formula  space group  case  method  remark  calculated band gap [eV]  measured
BaSrTi2O6  P4/mmm  1 + 1 superlattice  DFT (LDA)  -  1.73  Ba0.5Sr0.5TiO3 (alloy, Pm-3m): optical gap = 3.96 eV (film)
tetragonal Cs₂Sn₂IBrCl₄  P4/mmm  superlattice period 2 + 2  HSE06@PBE  doubtful: differences from other cells or methods may come from unequal k-meshes, smearings or other settings  1.26  -
monoclinic Mg₃Zn₃SSe₅  Cm  superlattice period 1 + 1  HSE06@PBE  -  2.64  -
Cr₂Se₂Te  -  ultrathin sheet  r2SCAN+rVV10  -  0.22  -
monoclinic SnGe₃TeSe₂S  Pm  superlattice period 1 + 1  SCAN  -  0.65  -
HgPbMg2Se4  P3m1  3 + 3 superlattice  DFT-PBE  -  0.18  -
orthorhombic Ir₂Pd₃  Immm  -  DFT (r2SCAN)  -  0.00  -
monoclinic Ga₂AlInO₆  Cm  superlattice period 1 + 1  HSE06@PBE  -  4.04  -
tetragonal TiVCN  P4/mmm  -  DFT-PBE  -  0.00  -
Sb₂SeTe₂  -  ultrathin sheet, 2L, θ = 180°, Te atop Sb  HSE06@PBE  -  0.63  -
rhombohedral Hg₂Zn₂TeSSe₂  R3m  superlattice period 2 + 2  DFT-PBEsol  -  0.00  -
tetragonal Mg₄SSe₂Te  I4̄2m  -  DFT-PBE  -  2.38  -
InSe  -  sheet, two layers, turned 180°, Se over In  PBE+D3(BJ)  -  1.06  -
orthorhombic RbCuS₂  Cmcm  -  DFT-PBE  -  0.90  -
hexagonal Cu₃Ga  P6₃/mmc  -  DFT-PBE  -  0.00  -
hexagonal LaYCl₆  P6̄  -  hybrid DFT (HSE06)  -  5.47  -
orthorhombic SbSI  Pnma  -  PBE+D3(BJ)  -  1.56  band gap = 1.89 eV (paraelectric orthorhombic Pnma, single crystal, 300 K, optical absorption spectroscopy)
monoclinic TiNiCo₂Si₂  P2₁/c  superlattice period 2 + 2  DFT-PBEsol  -  0.00  -
Mo2As2O  R-3m  -  DFT-PBEsol  -  0.00  -
MoS₂  -  ultrathin sheet, untwisted bilayer, S facing a hollow of the other layer  hybrid DFT (HSE06)  -  1.76  -
MoSSe  -  ultrathin sheet, bilayer, 180° twist, S above a hollow site  HSEsol  -  1.44  -
trigonal YScO₃  P3̄m1  superlattice period 2 + 2  DFT-PBE  -  3.59  YScO3 (amorphous): band gap = 6.0 eV (film)
AlAsS2Se2  P-4  -  hybrid DFT (HSE06)  -  2.01  -
tetragonal AlInB₂Sb₄  P4̄m2  superlattice period 1 + 1  r2SCAN+D3(BJ)  -  0.00  -
LaPt2AlSi  P4/nmm  -  MS2  -  0.00  -
monoclinic Zr₂Sn₂S₄SeTe₃  Cm  superlattice period 1 + 1  DFT-PBEsol  -  0.00  -
cubic NaLiZn₃Te₄  P4̄3m  superlattice period 1 + 1  HSE06@PBE  -  2.02  -
cubic perovskite SrZrO₃  -  -  B3LYP  -  5.27  -
TiCrCo2Sb2  R3m  -  DFT-PBE  doubtful  0.00  -
monoclinic Sn₂Ge₂Se₂TeS  Pm  superlattice period 2 + 2  DFT (LDA)  -  0.48  -
wurtzite AlAs  -  -  hybrid DFT (HSE06)  -  2.44  AlAs (cubic, F-43m): band gap = 2.16 eV (indirect)
InGaTe2  -  sheet, two layers, parallel, Te over Te  PBE0+D3(BJ)-ATM  -  2.37  -